Compound & Symmetry & Case & Method & Remark & Formation energy [eV/atom] & lab value \\
\hline
Sn$_{2}$Te$_{3}$ & R$\bar{3}$m & free-standing 2D crystal, 1 layer & LDA & - & -0.14 & - \\
CaAg$_{2}$Se$_{2}$ & P$\bar{3}$m1 & - & mBEEF & doubtful: it includes the strain energy of another functional's geometry & -0.93 & - \\
Ca$_{2}$Pd$_{2}$Bi & C2/c & - & GGA-PBEsol & - & -0.74 & - \\
Sc4AgCu2Ga & R-3m & - & N12 & doubtful: it includes the strain energy of another functional's geometry & -0.30 & - \\
TiHfCN & P4/mmm & - & optB88-vdW & doubtful: it includes the strain energy of another functional's geometry & -1.58 & - \\
AuHg$_{2}$InS$_{4}$ & Pmn2$_{1}$ & - & HSE & - & -0.32 & - \\
HgZn2SSe2 & Imm2 & - & GGA-PBEsol & - & -0.53 & - \\
LaBiFe$_{2}$O$_{6}$ & R32 & - & r²SCAN & - & -2.08 & - \\
MgY$_{2}$CoO$_{6}$ & R$\bar{3}$ & - & GGA-PBEsol & - & -2.65 & - \\
CrNi$_{2}$ & I4/mmm & - & GGA-PBEsol & - & -0.02 & - \\
TaPdNiTe$_{3}$ & P2$_{1}$/m & - & r²SCAN+D3(BJ) & - & -0.41 & - \\
fergusonite LaNbO4 & C2/c & - & TPSS & doubtful: it includes the strain energy of another functional's geometry & -3.05 & - \\
GaAl$_{3}$N$_{2}$P$_{2}$ & P3m1 & - & HSE & doubtful: it includes the strain energy of another functional's geometry & -0.57 & - \\
Pb$_{4}$SnSe$_{5}$ & Immm & - & r²SCAN & - & -0.62 & - \\
Fe$_{2}$PdCo$_{6}$ & C2/m & - & GGA-PBEsol & - & 0.05 & - \\
PtCoGe & P3m1 & - & BEEF-vdW & doubtful: it includes the strain energy of another functional's geometry & -0.11 & - \\
TaNbW4 & P-1 & - & r²SCAN & - & -0.08 & - \\
Mg$_{2}$CdZnO$_{4}$ & Cmmm & - & MACE-MPA-0 (machine-learned potential) & - & -2.00 & - \\
V$_{3}$Mo$_{2}$Ru & P4/mmm & - & r²SCAN+SOC & - & -0.24 & - \\
Nb$_{2}$Pt$_{2}$Se$_{3}$STe$_{4}$ & - & free-standing 2D crystal & r²SCAN & - & -0.51 & - \\
MgYPd$_{2}$ & P4/mmm & - & GGA-PBEsol & - & -0.77 & - \\
Hf$_{2}$TeSe & Pc & - & LDA & doubtful: it includes the strain energy of another functional's geometry & -0.96 & - \\
CsScS$_{2}$ & R3m & - & PET-OMat-S (machine-learned potential) & - & -1.68 & - \\
CuAu-ordered copper indium disulfide & P$\bar{4}$m2 & - & r²SCAN+SOC & - & -0.66 & CuInS2 (I-42d): formation enthalpy -222 kJ/mol (give or take 0.034, from 902 to 1,110 K, by Knudsen-cell mass spectrometry) \\
WReS$_{4}$ & P$\bar{1}$ & - & r²SCAN+D3(BJ) & - & -0.76 & - \\
Sc$_{4}$Ru$_{3}$Ga & R$\bar{3}$m & - & r²SCAN+SOC & doubtful: it includes the strain energy of another functional's geometry & -0.67 & - \\
La$_{2}$Zn$_{2}$In & P4/mbm & - & r²SCAN & - & -0.48 & - \\
La$_{2}$AsSb & P4/mmm & - & r²SCAN+D3(BJ)-ATM & - & -1.64 & - \\
Zr$_{2}$SeTe$_{3}$ & P$\bar{3}$m1 & free-standing 2D crystal, 1 layer & r²SCAN+SOC & doubtful: it includes the strain energy of another functional's geometry & -1.16 & - \\
Ti$_{5}$NbAl$_{6}$ & Immm & - & rev-vdW-DF2 & doubtful: it includes the strain energy of another functional's geometry & -0.41 & - \\
Cu$_{3}$Sn & I4/mmm & - & MS-PBEl & doubtful: it includes the strain energy of another functional's geometry & 0.00 & Cu3Sn (ε): formation enthalpy -31 kJ/mol (298 K) \\
RhPtCu$_{4}$ & P4/mmm & - & PET-MAD-S 1.6 (machine-learned potential) & - & -0.02 & - \\